Calculated properties

antifluorite Be2C, biaxial ε_∥ = +0.8%, (110) plane by PBEsol -> mean atomic volume 7 Å^3/atom [lab value: unstrained Be2C (Fm-3m): volume = 6.77 Å³/atom (diffraction)]
Ga3Al3P5As [P3m1] by RPBE -> mean atomic volume 22 Å^3/atom
Mg2LaTaO6 [R-3], biaxial ε_∥ = -1%, (0001) plane by PBEsol -> mean atomic volume 13 Å^3/atom
ZnTe [F-43m] by PET-OMat-S+D3(BJ) (machine-learned potential) -> mean atomic volume 28 Å^3/atom [lab value: volume = 28.08 Å³/atom (diffraction)]
Sr2FeOsO6 [Fm-3m] by PET-OMat-S (machine-learned potential) -> mean atomic volume 13 Å^3/atom
GeZr4O10 [I4/mmm], at 16 gigapascals by PBEsol -> mean atomic volume 10 Å^3/atom
SbGaN2 [P3m1] by PBE -> mean atomic volume 17 Å^3/atom
HfSi2Ge3 [I-4m2] by PBEsol -> mean atomic volume 23 Å^3/atom
YNbO4 [P-4m2], at 15 gigapascals by SevenNet-0 (machine-learned potential) (remark: doubtful) -> mean atomic volume 11 Å^3/atom [lab value: YNbO4 (C2/c) at ambient pressure: volume = 12.22 Å³/atom (diffraction)]
R8 Si [R-3], at 7.5 GPa by RPBE -> mean atomic volume 17 Å^3/atom [lab value: Si (Fd-3m) at ambient pressure: volume = 20.02 Å³/atom (diffraction)]
vacancy-ordered double perovskite Cs2TeCl6, at 1 gigapascals by PBEsol -> mean atomic volume 29 Å^3/atom [lab value: Cs2TeCl6 (Fm-3m) at ambient pressure: volume = 31.69 Å³/atom (diffraction)]
Fe2Pt3CoNi2 [Pmm2] by PBEsol -> mean atomic volume 13 Å^3/atom